DFT results

formula, symmetry, functional, remark, theoretical electronic band gap [eV], experiment
delafossite copper indium oxide, R-3m, HSE, -, 1.71, -
CdSb2, I4_122, r²SCAN+rVV10, -, 0.18, -
copper magnesium tin sulfide, I-42m, an optimally tuned hybrid with spin-orbit coupling, -, 1.62, band gap = 1.6 eV
CdGa2GeAs4, I-42m, HSE, -, 0.91, -
lanthanum dititanate, P2_1, SCAN, -, 3.33, band gap = 3.8 eV (monoclinic perovskite)
La2BeSiO6, Fm-3m, an optimally tuned hybrid with spin-orbit coupling, -, 5.81, -
Pb4CuSe4Br, P3m1, HSE, -, 1.15, -
Dy2PS, R-3m, r²SCAN, 4f levels left out, 0.00, -
ScTiSbO6, P312, HSE, -, 4.37, -
MgZn2O3, Cmc21, HSE06+D3, -, 3.50, "MgZn2O3 (alloy, P63mc): band gap = 3.99 eV (film, optical transmission)"
ZnAl2GeN4, I-42m, HSE, -, 4.23, -
Cu2Ge2Te3, R-3m, r²SCAN, -, 0.37, -
Li6Hf2Zr5TiNi8In6Pb2, R3m, HSE, -, 0.41, -
YMg9, P-6m2, r²SCAN, -, 0.00, -
CaAlO(BO3), P6_3, HSE, -, 6.05, -
Pb4PdS4, R3m, HSE, -, 0.00, -
Be3SiO5, P2_1, HSE, -, 8.30, -
(CF4)(NOF3), P1, r²SCAN+rVV10, -, 6.17, -
Al10As4S9, P6_3, r²SCAN+rVV10, -, 3.16, -
Mg4Ag3AuSb4, I-4c2, HSE, -, 0.11, -
Be2In2Si2O7, Pc, HSE, -, 2.95, -
Ca2Ga2O5, Pbcm, HSE, -, 4.02, -
Li2Mg2S3, R-3m, HSE06+D3, -, 4.60, -
huntite-type YGa3(BO3)4, R32, HSE06 with spin-orbit coupling, -, 6.86, -